Computed values

LDA predicts that thortveitite-type indium pyrosilicate (+2% uniaxial strain along [001]) has a calculated direct gap E<sub>g</sub>,dir of 2.798 eV.
HSE06+D3 gives SnIBr<sub>2</sub> (#12) a calculated direct gap E<sub>g</sub>,dir of 3.055 eV.
HSE06@PBE predicts that cubic aluminium arsenide (-3% biaxial strain in the (001) plane) has a calculated direct gap E<sub>g</sub>,dir of 2.906 eV. When unstrained AlAs (F-43m) is measured, the smallest direct gap is 3.02 eV (300 K).
GW (G0W0 from HSE06) predicts that C<sub>6</sub>Br<sub>4</sub>O<sub>6</sub>Ru<sub>2</sub> (#12) (at 2 GPa) has a calculated direct gap E<sub>g</sub>,dir of 4.964 eV.
N12-SX predicts that FeSi-type RuSi (P213) (+2.4% uniaxial strain along [110], other dimensions held) has a calculated direct gap E<sub>g</sub>,dir of 0.910 eV. In experiments on unstrained RuSi (P213), the band gap is 0.31 eV (activated resistivity).
mBEEF predicts that CS<sub>14</sub> (#166) (at 3 GPa) has a calculated direct gap E<sub>g</sub>,dir of 2.799 eV.
HISS predicts that a two-dimensional crystal of TiHf<sub>3</sub>S<sub>8</sub> (-3% biaxial strain in its plane) has a calculated direct gap E<sub>g</sub>,dir of 1.639 eV.
HSE06+D3 predicts that Cl (elemental chlorine) (#64) (+1.5% uniaxial strain along [100]) (remark: doubtful: the cell may not be fully relaxed) has a calculated direct gap E<sub>g</sub>,dir of 4.375 eV and a hole eff. mass (directional harmonic avg.) of 6.822 mₑ.
HSE predicts that TlSnSbBr6 (P312) (-3.6% biaxial strain in the (0001) plane, other dimensions held) has a calculated direct gap E<sub>g</sub>,dir of 2.494 eV, a strain energy of 13.06 meV per atom and a mean biaxial stress (tension positive) of -1.567 GPa.
SCAN0 gives MnFrAs (#129) a calculated direct gap E<sub>g</sub>,dir of 0.980 eV and a largest single-site spin moment (m<sub>max</sub>) of 4.277 μB.
HSE gives pyrochlore lanthanum zirconium oxide (-1% biaxial strain in the (001) plane) a calculated direct gap E<sub>g</sub>,dir of 5.617 eV, a strain energy of 2.817 meV per atom and a mean biaxial stress (tension positive) of -3.204 GPa.
LDA gives C<sub>6</sub>H<sub>9</sub>N<sub>3</sub>S<sub>2</sub> (#4) (+2.4% biaxial strain in the (001) plane, other dimensions held) a calculated direct gap E<sub>g</sub>,dir of 1.950 eV.
GGA-PBEsol gives Sc<sub>2</sub>GeO<sub>5</sub> (#15) (+2% uniaxial strain along [010], other dimensions held) a calculated direct gap E<sub>g</sub>,dir of 4.146 eV.
r²SCAN gives cubic potassium hexabromotellurate(IV) (-3% uniaxial strain along [001]) a calculated direct gap E<sub>g</sub>,dir of 2.367 eV.
GW (G0W0 from r2SCAN) predicts that CS<sub>2</sub> (carbon disulphide) (#136) (at 2 GPa) has a calculated direct gap E<sub>g</sub>,dir of 4.908 eV.
HSE gives Sn<sub>4</sub>H<sub>8</sub>N<sub>2</sub>S<sub>2</sub> (#15) (-1% biaxial strain in the (001) plane) a calculated direct gap E<sub>g</sub>,dir of 2.778 eV.
HSE gives ScBiCl<sub>6</sub> (#148) a calculated direct gap E<sub>g</sub>,dir of 4.246 eV, a Voigt–Reuss–Hill shear modulus of 15.13 GPa, an aggregate Young's modulus Y (VRH) of 35.91 GPa, an elastic constant C<sub>11</sub> of 34.68 GPa, an elastic constant C<sub>12</sub> of 2.56 GPa and an elastic constant C<sub>13</sub> of 15.38 GPa.
r²SCAN predicts that TaLi<sub>7</sub>O<sub>6</sub> (#146) (+0.5% biaxial strain in the (10-10) plane) has a calculated direct gap E<sub>g</sub>,dir of 5.183 eV.
HSE12s predicts that SiGeS<sub>4</sub> (#82) (-3% biaxial strain in the (100) plane) has a calculated direct gap E<sub>g</sub>,dir of 3.957 eV.
TM gives Tl<sub>3</sub>ZnAsSe<sub>4</sub> (#1) (+0.5% biaxial strain in the (001) plane) a calculated direct gap E<sub>g</sub>,dir of 0.298 eV.
HSE predicts that Pb<sub>3</sub>SnSTe<sub>3</sub> (#156) has a calculated direct gap E<sub>g</sub>,dir of 1.012 eV.
HSE predicts that Ga<sub>3</sub>BP<sub>4</sub> (#121) has a calculated direct gap E<sub>g</sub>,dir of 1.958 eV.
HSE gives Cu<sub>2</sub>SrO<sub>2</sub> (#141) a calculated direct gap E<sub>g</sub>,dir of 3.265 eV. Measurements on it find a band gap of 3.3 eV (tetragonal, direct).
GGA-PBEsol gives TlIBr6 (P-1) a calculated direct gap E<sub>g</sub>,dir of 1.643 eV.
HSEsol predicts that ZnLuAlSe4 (I-4) (at 4 GPa) has a calculated direct gap E<sub>g</sub>,dir of 2.708 eV and a median optical transition energy of 5.497 eV.
mBJ predicts that PbBi<sub>2</sub>O<sub>5</sub> (#36) has a calculated direct gap E<sub>g</sub>,dir of 2.170 eV.
r2SCAN+D4 gives C<sub>2</sub>H<sub>6</sub>N<sub>10</sub>O<sub>2</sub> (#2) a calculated direct gap E<sub>g</sub>,dir of 3.629 eV.
GW (G0W0 from r2SCAN) gives Ga<sub>2</sub>Ru (#70) (+1% biaxial strain in the (001) plane, other dimensions held) a calculated direct gap E<sub>g</sub>,dir of 1.464 eV.
r2SCAN+rVV10 gives C<sub>24</sub>H<sub>15</sub>F<sub>6</sub>O<sub>8</sub>BiS<sub>8</sub> (#2) a calculated direct gap E<sub>g</sub>,dir of 0.450 eV.
HSE predicts that YAgS<sub>2</sub>O<sub>8</sub> (#12) (on the lattice of AgInS2O8) has a calculated direct gap E<sub>g</sub>,dir of 5.696 eV and a median optical transition energy of 13.63 eV.
M08-SO predicts that Sr<sub>2</sub>SnO<sub>4</sub> (distrontium stannate) (#14) has a calculated direct gap E<sub>g</sub>,dir of 6.697 eV. In experiments on Sr2SnO4 (Cmce), the optical gap is 4.6 eV (roughly, at an unstated temperature, by optical absorption).
MGGAC predicts that SnCdK<sub>2</sub>I<sub>6</sub> (#146) has a calculated direct gap E<sub>g</sub>,dir of 2.317 eV.